We ran DFT-PBE on Ba4SbNbS8 [C2/m] (+2.4% uniaxial strain along [010]) and found that its unit-cell edge length a is 16.51 angstrom, its cell parameter along the b axis is 5.082 angstrom, its c is 10.00 angstrom, its mass density is 4.244 g/cm^3 and its ⟨ε⊥⟩ is -0.496 %. When Dy2Mn6P5 [I4/mmm] is calculated with DFT-PBE, the unit-cell edge length a is 3.814 angstrom and the c is 25.12 angstrom. We ran DFT-PBE on Ti3P2S3 [P-62m] (-1% biaxial strain in the (0001) plane) and found that its unit-cell edge length a is 6.725 angstrom, its c is 3.412 angstrom, its mass density is 3.749 g/cm^3, its average distance from each atom to its closest neighbor is 2.428 angstrom, its d_min(P–first shell) is 2.674 angstrom and its longest P–X distance (X = first-shell neighbor) is 2.674 angstrom. Experiment gives ZrS2 (P-3m1) a = 3.663, c = 5.827 Å (1T trigonal, powder X-ray diffraction refinement) and a density of 3.82 g/cm³ (hexagonal, 298 K). We ran PBE+D3(BJ) on ZrS2 [P-3m1] and found that its unit-cell edge length a is 3.633 angstrom, its c is 5.717 angstrom, its mass density is 3.947 g/cm^3 and its average distance from each atom to its closest neighbor is 2.557 angstrom. When MoWS4 [P-6m2] is calculated with PBE+D3(BJ), the unit-cell edge length a is 3.151 angstrom, the c is 12.10 angstrom, the mass density is 6.512 g/cm^3, the average distance from each atom to its closest neighbor is 2.403 angstrom, the d_min(W–first shell) is 2.407 angstrom and the longest W–X distance (X = first-shell neighbor) is 2.407 angstrom. We ran DFT-PBEsol on Mg2ZnO3 [P-3m1] and found that its unit-cell edge length a is 2.997 angstrom, its c is 7.308 angstrom, its mass density is 4.733 g/cm^3 and its average distance from each atom to its closest neighbor is 2.106 angstrom. When Fe9PtPd2 [P4/mmm] is calculated with DFT-PBEsol, the unit-cell edge length a is 3.684 angstrom, the c is 11.05 angstrom, the mass density is 10.07 g/cm^3, the average distance from each atom to its closest neighbor is 2.601 angstrom, the d_min(Fe–first shell) is 2.598 angstrom and the longest Fe–X distance (X = first-shell neighbor) is 2.610 angstrom. When Ni3Cu3Sn2 [Pm] (-1.5% biaxial strain in the (001) plane) is calculated with DFT-PBE, the unit-cell edge length a is 4.608 angstrom, the cell parameter along the b axis is 4.252 angstrom, the c is 5.516 angstrom, the mass density is 9.284 g/cm^3, the average distance from each atom to its closest neighbor is 2.591 angstrom and the d_min(Sn–first shell) is 2.637 angstrom. When K2NiF4-type Sr2ZrO4 (+0.5% uniaxial strain along [110]) is calculated with DFT (r2SCAN), the unit-cell edge length a is 4.129 angstrom, the c is 12.77 angstrom, the mass density is 5.041 g/cm^3, the average distance from each atom to its closest neighbor is 2.173 angstrom, the d_min(Sr–first shell) is 2.400 angstrom and the longest Sr–X distance (X = first-shell neighbor) is 2.400 angstrom. When HfCo2PdSi4 [Pm] (-1.5% biaxial strain in the (010) plane) is calculated with DFT-PBE, the unit-cell edge length a is 5.910 angstrom, the cell parameter along the b axis is 3.057 angstrom, the c is 6.324 angstrom, the mass density is 7.703 g/cm^3, the average distance from each atom to its closest neighbor is 2.376 angstrom and the d_min(Si–first shell) is 2.274 angstrom. When ordered AlP0.5As0.25Sb0.25 [Pmm2] (at 1.5 GPa) is calculated with DFT-PBE, the unit-cell edge length a is 4.027 angstrom, the cell parameter along the b axis is 8.068 angstrom, the c is 5.693 angstrom, the mass density is 3.291 g/cm^3, the average distance from each atom to its closest neighbor is 2.436 angstrom and the d_min(Al–first shell) is 2.407 angstrom. We ran DFT-PBE on LaMgBiSb [P4/nmm] and found that its unit-cell edge length a is 4.567 angstrom, its c is 11.23 angstrom, its mass density is 7.003 g/cm^3 and its average distance from each atom to its closest neighbor is 3.147 angstrom. We ran DFT-PBEsol on Ni3Ag3GaBi [Pmm2] and found that its unit-cell edge length a is 3.912 angstrom, its cell parameter along the b axis is 5.556 angstrom, its c is 5.886 angstrom, its mass density is 10.10 g/cm^3, its average distance from each atom to its closest neighbor is 2.563 angstrom and its d_min(Ag–first shell) is 2.642 angstrom. We ran DFT-PBEsol on CsSrBr3 [Pnma] (-0.75% uniaxial strain along [010]) and found that its unit-cell edge length a is 8.415 angstrom, its cell parameter along the b axis is 11.57 angstrom, its c is 8.106 angstrom, its mass density is 3.875 g/cm^3, its average distance from each atom to its closest neighbor is 3.112 angstrom and its d_min(Br–first shell) is 2.980 angstrom. When Sn2Ge2SeSTe2 [Pm] (+3% biaxial strain in the (001) plane) is calculated with rev-vdW-DF2, the unit-cell edge length a is 4.936 angstrom, the cell parameter along the b axis is 4.211 angstrom, the c is 10.94 angstrom, the mass density is 5.471 g/cm^3, the average distance from each atom to its closest neighbor is 2.719 angstrom and the d_min(Sn–first shell) is 2.647 angstrom. When NiPt [R-3m] is calculated with DFT (LDA), the unit-cell edge length a is 2.666 angstrom, the c is 12.43 angstrom, the mass density is 16.53 g/cm^3 and the average distance from each atom to its closest neighbor is 2.580 angstrom.